{"compound": "lead aluminum titanium oxide PbAl2TiO6", "space_group": "I-42m", "method": "HSE03", "theoretical band gap [eV]": 1.74}
{"compound": "ordered WS1.5Se0.5", "space_group": "Cm", "method": "PET-OMAD-S+D3(BJ) (machine-learned potential)", "volume [Å3/atom]": 17.1}
{"compound": "rhombohedral Sb2Se3", "space_group": "R-3m", "method": "PET-MAD-S 1.6+D3(BJ) (machine-learned potential)", "remark": "without LO-TO splitting", "highest phonon wavenumber at q = 0 (without LO–TO splitting) [cm-1]": 211, "experimental value": "Sb2Se3 (orthorhombic Pbnm, Pnma): highest zone-centre phonon = 213.3 cm⁻¹ (single crystal, Raman spectroscopy)"}
{"compound": "Hf3P2S3", "space_group": "P-62m", "method": "PBEsol", "cell parameter a [Å]": 7.023, "cell parameter along the c axis [Å]": 3.499, "density ρ [g/cc]": 7.706, "mean nearest-neighbour distance [Å]": 2.537}
{"compound": "Al2TaBiO8", "space_group": "P2", "method": "PBE", "remark": "doubtful", "hole conductivity effective mass (directional harmonic mean) [mₑ]": 1.368}
{"compound": "tantalum tungsten carbide TaWC2", "space_group": "R-3m", "method": "LDA", "cell parameter a [Å]": 3.086, "cell parameter along the c axis [Å]": 15.08, "density ρ [g/cc]": 15.57, "mean nearest-neighbour distance [Å]": 2.174}
{"compound": "alpha-Ti", "system": "at 4 GPa", "method": "GFN1-xTB (tight binding)", "volume [Å3/atom]": 17.8, "experimental value": "Ti (P63/mmc) at ambient pressure: volume = 17.66 Å³/atom (diffraction)"}
{"compound": "Hf2TiC2N", "space_group": "P3m1", "system": "on the lattice of Hf2ZrC2N", "method": "PBE", "mean nearest-neighbour distance [Å]": 2.291, "average distance from the Ti site to its 6 nearest neighbors [Å]": 2.281}
{"compound": "hafnium zirconium titanium silicide HfZrTi2Si4", "space_group": "Pm", "method": "LDA", "E_form [eV per atom]": -0.90}
{"compound": "LuTiSeO6", "space_group": "P312", "method": "revPBE", "remark": "doubtful: the average over energy may be far from the value at the Fermi level itself, and can even change the other way", "D(E) averaged from about 0.2 eV below to about 0.2 eV above E_F [states/eV per atom]": 0.499}
{"compound": "MgHgH3F", "space_group": "Amm2", "method": "HSE06+D3(BJ)", "theoretical band gap [eV]": 1.16}
{"compound": "ordered Ga0.25Al0.75N", "space_group": "Pm", "system": "+0.75% biaxial strain in the (001) plane", "method": "HSE06@PBE", "theoretical band gap [eV]": 4.82, "experimental value": "Ga0.25Al0.75N (alloy, wurtzite, P63mc): band gap = 5.25 eV (film, 300 K, deep-UV photoluminescence)"}
{"compound": "MnZnS2", "space_group": "Cm", "system": "-1% biaxial strain in the (010) plane", "method": "HSE06", "theoretical band gap [eV]": 3.27}
{"compound": "Cs2BaSnI6", "space_group": "P4/m", "method": "PET-OMat-S (machine-learned potential)", "minimum optical phonon frequency ω_min at the Γ point (imaginary modes negative) [cm-1]": -68.87}
{"compound": "GaNO4", "space_group": "P3221", "system": "on the lattice of AlNO4", "method": "HSE06@PBE", "theoretical band gap [eV]": 5.77}
{"compound": "Ga4Al4N7As", "space_group": "Pm", "system": "at 1.5 GPa", "method": "PET-OMat-S (machine-learned potential)", "volume [Å3/atom]": 12.3}
{"compound": "Zn2ScAl3O8", "space_group": "R-3m", "method": "PBEsol", "theoretical E_g (direct) [eV]": 3.608}
{"compound": "LaTa3O9", "space_group": "C2/m", "system": "+2% uniaxial strain along [010]", "method": "SevenNet-0 (machine-learned potential)", "total energy per atom referenced to zero strain [meV atom⁻¹]": 3.353, "applied uniaxial stress (σ > 0 for tension) [GPa]": 3.761}
{"compound": "Al2AsSb", "space_group": "P3m1", "method": "PBE", "remark": "without LO-TO splitting", "highest phonon wavenumber at q = 0 (without LO–TO splitting) [cm-1]": 344}
{"compound": "cubic YSn3", "system": "-3.6% uniaxial strain along [111], other dimensions held", "method": "r2SCAN", "average v_F [10⁵ m/s]": 7.644, "total energy per atom referenced to zero strain [meV atom⁻¹]": 11.11, "applied uniaxial stress (σ > 0 for tension) [GPa]": -4.060}
{"compound": "mercury bromide HgBr2", "system": "2D form", "method": "r2SCAN", "remark": "without LO-TO splitting", "highest phonon wavenumber at q = 0 (without LO–TO splitting) [cm-1]": 165}
{"compound": "ordered W0.5Mo0.5S2", "system": "2D form", "method": "PBEsol", "electron affinity (EA) [eV]": 4.17}
{"compound": "cesium copper aluminum chloride Cs2CuAlCl6", "space_group": "P4/mmm", "method": "PET-OMAD-S (machine-learned potential)", "C44 [GPa]": 16.45}
{"compound": "potassium scandium fluoride KScF4", "space_group": "I-4m2", "method": "SCAN", "hole conductivity effective mass (directional harmonic mean) [mₑ]": 3.804}